First-principles data

Crystal & Space group & Case & measured & Method & Theoretical energy band gap [eV] \\
\hline
CoPd3Si4 & Pm & under biaxial strain of -2.4% in the (001) plane & - & GGA-PBE & 0.00 \\
ordered InGa0.5Al0.5S3 & P-6m2 & - & - & RPBE & 0.43 \\
HfSiO4 & F-43m & ε_biax = +2% in the (001) plane, all other strains zero & unstrained HfSiO4 (amorphous): band gap 6.0 eV & HSE06@PBE & 6.29 \\
rock-salt SrS & Fm-3m & +2% uniaxial strain along [001] & unstrained SrS (Fm-3m): band gap 4.1 eV & GW (G0W0 from PBEsol) & 3.97 \\